Calculated properties

formula	symmetry	case	functional	volume [A^3/atom]	measured
hcp yttrium	-	without spin polarization	r2SCAN+rVV10	33.0	Y (P63/mmc): volume = 33.01 Å³/atom (diffraction)
Nb6PdGa	Pm-3	-	revTPSS	17.0	-
ScHf3S6	C2/m	-	r2SCAN+rVV10	19.9	-
Na24Er7SbBr48	P-1	-	r2SCAN+rVV10	28.4	-
Ti12Ga8N3S	R32	without spin polarization	r²SCAN	13.9	-
Bi2Au4O5	Pnna	-	HSE06	17.4	-
Tl3V5O14	P31m	-	r²SCAN	15.4	volume = 15.29 Å³/atom (296 K, diffraction)
Li4Ni3Mn3O12	P-1	-	r2SCAN+U	9.4	-